First-principles data

Calculations on ordered Cd<sub>0.2</sub>Hg<sub>0.6</sub>Mg<sub>0.2</sub>Se (Imm2) (pressurized to 4.5 GPa) with HSE06 hybrid DFT (remark: doubtful) yield an extinction coefficient k at 589 nm of 0.449 and a n(193 nm) of 2.345.

With GGA-PBEsol, we obtain for ordered In<sub>0.5</sub>Ga<sub>0.5</sub>P<sub>0.5</sub>As<sub>0.25</sub>Sb<sub>0.25</sub> (C2) a formation energy of -0.20 eV per atom.

Calculations on Pb<sub>4</sub>SnS<sub>2</sub>Te<sub>3</sub> (I4mm) (-1.6% (001) biaxial strain) with r2SCAN meta-GGA yield an energy difference ΔE with respect to the unstrained lattice of 6.482 meV atom⁻¹ and an average in-plane stress (σ<sub>xx</sub> + σ<sub>yy</sub>)/2 (tensile > 0) of -2.095 GPa.

Calculations on ordered Sr<sub>0.25</sub>Ca<sub>0.75</sub>S (Cmmm) with BEEF-vdW yield a theoretical E<sub>gap</sub> of 2.62 eV.

Calculations on SnPb<sub>4</sub>Se<sub>5</sub> (R-3m) with SG4 yield a formation energy of -0.51 eV per atom.

Calculations on Nb<sub>2</sub>W<sub>2</sub>C<sub>3</sub> (C2/m) with MACE-MPA-0 (machine-learned potential) (remark: without LO-TO splitting) yield a highest Γ-point phonon frequency of 597 cm^-1.

With GGA-PBEsol, we obtain for Au<sub>5</sub>Pt (C2/m) a near-Fermi-level density of states (DOS, window half-width ≈ 0.2 eV) of 0.354 states/eV per atom.

With HSE06 hybrid DFT, we obtain for RhSn2 (Fm-3m) a theoretical E<sub>gap</sub> of 0.00 eV. Measurements on RhSn2 (C16, I4/mcm) find a band gap of 0 eV (a metal, no gap).

Calculations on Co<sub>4</sub>Rh (I4/m) with r2SCAN meta-GGA (remark: doubtful: it includes the strain energy of another functional's geometry) yield a formation energy of 0.00 eV per atom.

Calculations on Nb4Mo3Ni2 (P-3m1) (-0.75% uniaxial strain along [1-100]) with r2SCAN meta-GGA yield a mean lateral strain ε<sub>lat</sub> of 0.294 %.

With v2-sregTM, we obtain for Ti5TaSb2 (P-4m2) (-1% uniaxial strain along [001]) (remark: doubtful: the average over energy may be far from the value at the Fermi level itself, and can even change the other way) a near-Fermi-level density of states (DOS, window half-width ≈ 0.2 eV) of 1.545 states/eV per atom.

With PET-OMat-S (machine-learned potential), we obtain for uranium trioxide (UO<sub>3</sub>) (P6/mmm) a V/N of 13.7 Å3/atom. Measurements on UO3 (Pm-3m) find a volume of 18.06 Å³/atom (diffraction).

Calculations on ZnPd<sub>2</sub>Fe (I4/mmm) (90° magnetic spiral) with r2SCAN meta-GGA yield a magnetization M of 0.00 μB per atom.

With GGA-PBEsol, we obtain for Pt<sub>8</sub>TaZr (Cmmm) a V/N of 15.7 Å3/atom.

With LAK, we obtain for BeMgSi<sub>2</sub>As<sub>4</sub> (I-4) (-3% (001) biaxial strain) a V/N of 21.0 Å3/atom.

With SCAN+rVV10, we obtain for Al<sub>2</sub>MnGe (Cmcm) (+3% (010) biaxial strain) a near-Fermi-level density of states (DOS, window half-width ≈ 0.2 eV) of 0.440 states/eV per atom, a spin polarization P close to the Fermi level of -54.98 % and a maximum spin magnetic moment on a single atom of 0.676 μ_B.

Calculations on PbCs<sub>2</sub>Te<sub>2</sub> (Ibam) (+1.2% (001) biaxial strain) with GGA-PBEsol yield a theoretical E<sub>gap</sub> of 1.58 eV.

Calculations on epsilon-titanium monoxide with r2SCAN meta-GGA yield a formation energy of -2.83 eV per atom. Experiment gives TiO (phase not stated) a formation enthalpy of -518.7 kJ/mol (298 K).

With DFT-LDA, we obtain for MnFe<sub>2</sub> (P-3m1) a MAE per unit volume (positive for easy-axis anisotropy) of 0.195 MJ/m³, a m<sub>L</sub> (most magnetic element) of 0.043 μ_B, a Poisson's ratio ν<sub>H</sub> in the Hill approximation of 0.325, an isotropic aggregate V<sub>P</sub> of 6.571 km s⁻¹, an isotropic aggregate V<sub>S</sub> of 3.342 km s⁻¹ and a Debye temperature from elastic constants of 513.1 K.

With SCAN+rVV10, we obtain for Sr<sub>2</sub>TeCl<sub>2</sub> (R-3m) a theoretical E<sub>gap</sub> of 3.07 eV.

Calculations on Mo<sub>2</sub>As<sub>2</sub>P (Cm) with MVS yield a near-Fermi-level density of states (DOS, window half-width ≈ 0.4 eV) of 0.249 states/eV per atom.

Calculations on AuAgLi<sub>2</sub>P<sub>4</sub> (P1) with vdW-DF2 yield a theoretical min. direct gap of 0.736 eV.

Calculations on CuPO<sub>3</sub> (P4<sub>2</sub>/mnm) with MACE-MPA-0 (machine-learned potential) yield a single-crystal elastic constant C11 of 38.91 GPa, a single-crystal elastic constant C12 of 26.95 GPa, a single-crystal elastic constant C13 of 58.57 GPa, a single-crystal elastic constant C33 of 120.2 GPa and a single-crystal elastic constant C44 of -0.15 GPa.

With HSE06 hybrid DFT, we obtain for CoUP<sub>2</sub> (I4/mmm) a magnetization M of 0.65 μB per atom.

With r2SCAN meta-GGA, we obtain for bismuth niobate (BiNbO<sub>4</sub>) (Cmcm) (fixed BiVO<sub>4</sub> cell) a strong-absorption edge at α = 10 × 10⁴ cm⁻¹ of 4.050 eV, a reflectivity R(λ = 589 nm) of 15.08 %, a n(589 nm) of 2.270, an extinction coefficient k at 589 nm of 0.000, a n(193 nm) of 2.411 and an extinction coefficient k at 193 nm of 1.193.

Calculations on NiPtBa<sub>2</sub>S<sub>6</sub> (Fm-3m) with GGA-PBEsol yield a V/N of 20.5 Å3/atom.

Calculations on Ga<sub>4</sub>Pd<sub>2</sub>Sc<sub>3</sub> (P-6) with LAK (remark: doubtful: it includes the strain energy of another functional's geometry) yield a formation energy of -0.74 eV per atom.

Calculations on LiNbO3-type lithium tantalate (+2.25% shear deformation between [0001] and [11-20]) with r2SCAN meta-GGA (remark: doubtful) yield a m<sub>h</sub>* (harmonic average over directions) of 2.100 mₑ.

Calculations on InGaN2 (Pmc21) with DFT-LDA (remark: doubtful: it includes the strain energy of another functional's geometry) yield a formation energy of -0.46 eV per atom.

Calculations on Pd<sub>8</sub>Pt<sub>2</sub>Mn (C2/m) (FM ordering) with HSE06 hybrid DFT yield a near-Fermi-level density of states (DOS, window half-width ≈ 0.4 eV) of 0.577 states/eV per atom, a spin polarization P close to the Fermi level of -52.25 % and a maximum spin magnetic moment on a single atom of 4.391 μ_B.

With r2SCAN meta-GGA, we obtain for BAl2N2As (P3m1) a mass density of 3.979 g/cm3, a mean nearest-neighbour distance of 1.827 Å, a length of lattice vector a of 3.201 Å, a lattice constant c of 15.78 Å and an average first-shell bond length around the B site of 1.598 Å.

With GFN1-xTB (tight binding), we obtain for TiWSe<sub>4</sub> (Cmmm) a V/N of 21.4 Å3/atom.